Task: estimate the r2SCAN result for 1T-ZrTe2.
Answer: theoretical bandgap energy 0.0 eV

Q: What does PBEsol give for Ni8Fe (C2/m)?
A: The mean current spin polarization ⟨P⟩ (e-ph scattering only) is 90 %, the maximum spin polarization of the phonon-limited current over all directions is 91 %, the magnitude of the average transport spin polarization (electron–phonon scattering only) is 90 % and the minimum eigenvalue of the electron-phonon resistivity tensor ρe-ph at 300 K is 1.92 μΩ cm.

Q: What does r2SCAN give for Lu7ThV5Re2OsB32 (Pm)?
A: The crystallographic density Dx is 9.11 g/cc, the decomposition energy ΔEd (compound minus competing phases) is 19 meV/atom, the cohesive energy Ec is 6.60 eV per atom and the DOS at EF is 0.03 per eV per atom.

Task: estimate the r²SCAN+rVV10 result for the (010) face of Sr4Sb2Se (Cc).
Answer: surface formation energy 0.8 J/m^2

Task: estimate the HSE06 result for SO2Cl2 (Fdd2).
Answer: theoretical smallest direct gap 5.24 eV

Task: estimate the BSE on r²SCAN result for NO4SF (P1).
Answer: N K-edge linear dichroism 25.35 Mb and redshift of the first nitrogen K-edge peak from the conduction band onset by the Bethe-Salpeter equation 6.1 eV

Q: What does AMSET without the carriers' screening of phonons (r²SCAN's bands fitted to HSE06's, with spin-orbit coupling) give for Cu3CsO2 (P-3m1) (temperature: 600, bands: hse06, carriers: holes, doping: 19)?
A: The Seebeck coefficient calculated with AMSET at 600 K and a hole concentration of 10¹⁹ cm⁻³ is 507 μV K⁻¹, the AMSET-calculated p-type power factor maximized over carrier concentration at 600 K is 4.9 μW/(cm K²), the (S²σ)_max for hole doping along the highest-PF axis (AMSET, T = 600 K) is 7.4 μW/(cm K²), the AMSET peak σS² along the most favorable axis divided by σS² along the least favorable axis at equal p-type doping and 600 K is 798.3 and the maximum p-type thermoelectric figure of merit at 600 K (assumed κL) is 0.24.

Q: What does Boltzmann equation in r²SCAN+rVV10, with Ca's mass set to 173 give for TmCaNaS3 (Imm2) (temperature: 300, mass of: Ca, mass: 173.0)?
A: The off-diagonal share of the phonon thermal conductivity at 300 K from r2SCAN Boltzmann transport with one atomic species assigned a different mass is 1.60 %, the four-phonon scattering fraction for heat-carrying modes at 300 K from the Boltzmann transport equation with r2SCAN and an altered atomic mass for one element is 8.3 %, the mean free path Λ50 at which the normalized cumulative κ_lat reaches 0.5 (r²SCAN BTE, one element's mass modified, T = 300 K) is 58.1 nm, the κph,a (300 K, r2SCAN BTE, modified mass for one atomic species) is 7.02 W/m·K, the κl,b (300 K, BTE, r2SCAN, mass substitution on one element) is 7.56 W/m·K and the lattice thermal conductivity along the c axis at 300 K (BTE, r2SCAN, one element's mass modified) is 4.33 W/m·K.

Q: What does r²SCAN+U give for NiF3 (C2/c)?
A: The magnetic moment is 0.2 Bohr magnetons per atom.

Q: What does linear response in r²SCAN give for Al6ScY (P4/mmm)?
A: The r2SCAN electron-phonon coupling strength is 0.24.

Task: estimate the r²SCAN+DMFT at 600 K with no U on the anions and a fixed double counting, paramagnetic result for AcVO3 (I4/mcm) (double counting: fixed, bands: r2scan, kelvin: 600, wavelength: 5000) (remark: as a metal, which may be false).
Answer: first plasmon energy from dynamical mean-field theory, for the best-conducting or mean polarisation 1.57 eV

Task: estimate the HSE06 result for Al3AuFe3Cs4H18 (P2/m).
Answer: theoretical smallest direct gap 2.74 eV and theoretical Eg^SOC 2.71 eV

Task: estimate the linear response in PBEsol result for Ca2Rh3In (R-3m).
Answer: electron-phonon coupling constant 0.48

Q: What does r²SCAN+rVV10 give for ZnGa2GeN4 (I-42m)?
A: The crystallographic density Dx is 6.14 g/cc and the cohesive energy Ec is 4.42 eV per atom.

Task: estimate the r²SCAN, at 300 K with vibrations result for HoBO3 (R-3c).
Answer: r2SCAN volume at 300 K including vibrational effects 11.75 Å³/atom

Task: estimate the r2SCAN result for Ni3SeS2 (Imm2).
Answer: largest atomic magnetic moment 0.56 μB, volume magnetization μ0M 0.09 T and spin polarization ratio at the Fermi energy (absolute value) 12 %

Q: What does r2SCAN give for the (001) face of Ni2SmP2 (I4/mmm) (non-spin-polarized)?
A: The surface formation energy is 1.4 J/m^2.

Task: estimate the PBEsol result for GaInPtCa2As3 (P3m1).
Answer: electrical resistivity of a square nanowire 8 nm wide at 300 K 151.5 μΩ cm

Task: estimate the r²SCAN+rVV10 result for CuLiB3N3I2 (P2).
Answer: magnetic moment 0.0 Bohr magnetons per atom

Task: estimate the r²SCAN with independent particles and HSE06's gap, at 589 nm result for InNaBr2 (I4_1/amd).
Answer: birefringence at 589 nm (if below the direct band gap) 0.447 and refractive index n at 589 nm (below the direct band gap) 2.46

Task: estimate the Boltzmann equation in PET-MAD, on a structure that the potential relaxed and DFT didn't result for RhAlMgO4 (Imma) (temperature: 300, grain: 20).
Answer: mean LTC in 20 nm grains at 300 K from Boltzmann transport calculations using a machine-learned force field 11.26 W/m·K

Task: estimate the a learned potential, Reuss's bound at 300 K, on a structure that the potential relaxed and DFT didn't result for Ca4Al6O12Te (I-43m).
Answer: MLFF Reuss bound on the bulk modulus at T = 300 K 94.5 GPa

Q: What does HSE06 give for Mg6MnO8 (Fm-3m)?
A: The magnetic moment is 0.0 Bohr magnetons per atom.

Q: What does r2SCAN give for monoclinic La2SiO5?
A: The phononic thermal conductivity κph parallel to the crystallographic a axis at 300 K from the BTE at the r2SCAN level is 3.03 W/m·K, the lattice contribution to the thermal conductivity along b at 300 K (Boltzmann transport, r2SCAN meta-GGA) is 2.65 W/m·K, the c-axis κ_lat at 300 K from first-principles Boltzmann transport (r²SCAN) is 3.45 W/m·K, the r2SCAN BTE mean free path Λ50 at 50% thermal conductivity accumulation at 300 K is 33.2 nm, the isotope-pure κph at T = 300 K, averaged over directions (BTE, r2SCAN) is 3.10 W/m·K and the 4-phonon to total scattering rate ratio for heat-carrying modes (phonon BTE, r2SCAN, 300 K) is 4.9 %.

Q: What does r²SCAN with the gap of HSE06, with independent particles give for ullmannite-type IrSbSe?
A: The imaginary part of the film's refractive index at 365 nm is 2.49 and the n_film(365 nm) is 4.35.

Q: What does r2SCAN give for TiIn3 (I4/mmm)?
A: The compression modulus is 83 GPa.

Task: estimate the PBEsol result for SnNb2Hf (P4_2/mmc).
Answer: E_form -0.2 eV per atom

Task: estimate the r2SCAN result for M-YTaO4 (C2/c) (remark: without LO-TO splitting).
Answer: highest Γ-point phonon frequency 820 cm-1
In experiments on it, the highest zone-centre phonon is 825 cm⁻¹ (powder, Raman at room temperature).

Task: estimate the r2SCAN result for the (331) face of RhNb12Ge3 (Fm-3).
Answer: surface formation energy 2.3 J/m^2

Task: estimate the r2SCAN result for GaCr5Se8 (C2/m).
Answer: compression modulus 52 GPa

Q: What does PBEsol give for Ta4ScC4 (I4/m)?
A: The crystallographic density Dx is 12.25 g/cc, the decomposition energy ΔEd (compound minus competing phases) is -22 meV/atom and the DOS at EF is 0.18 per eV per atom.

Task: estimate the r2SCAN result for Ta4Sr3KO12 (P-6m2).
Answer: crystallographic density Dx 7.29 g/cc, decomposition energy ΔEd (compound minus competing phases) 179 meV/atom, cohesive energy Ec 6.57 eV per atom and DOS at EF 0.07 per eV per atom